| Formula | Space group | observed | Functional | Atomic volume [Å^3/atom] |
|---|---|---|---|---|
| Co2PdPtSi4 | Pm, #6 | - | PBE | 13.4 |
| HgK4P2 | R-3m, #166 | volume = 35.78 Å³/atom (diffraction) | PET-OMat-S (machine-learned potential) | 36.6 |
| ordered Ge0.5Si0.5O2 | C2, #5 | - | PBE | 17.1 |
| W3MoSi8 | Cmmm | - | PET-MAD-S 1.6 (machine-learned potential) | 13.3 |
| MnNiTe2 | R-3m, #166 | - | PBEsol | 20.0 |
| wurtzite AlAs | P63mc | AlAs (F-43m): volume = 22.67 Å³/atom (diffraction) | GFN1-xTB (tight binding) | 21.7 |
| spinel zinc gallium oxide | - | - | PBEsol | 10.5 |
| BiInSe3 | R3m, #160 | - | MACE-MPA-0+D3(BJ) (machine-learned potential) | 26.7 |
| Ca4Ge3SnSr4 | Pm, #6 | - | PET-OMat-S (machine-learned potential) | 32.1 |
| indium(II) selenide (InSe) | Pnnm, #58 | - | PET-OMAD-S+D3(BJ) (machine-learned potential) | 23.6 |
| zirconium(IV) carbide (ZrC) | Immm, #71 | ZrC (Fm-3m): volume = 12.98 Å³/atom (298 K, diffraction) | PBEsol | 12.7 |
| Ni2Al5 | C2/m | - | PBEsol | 13.8 |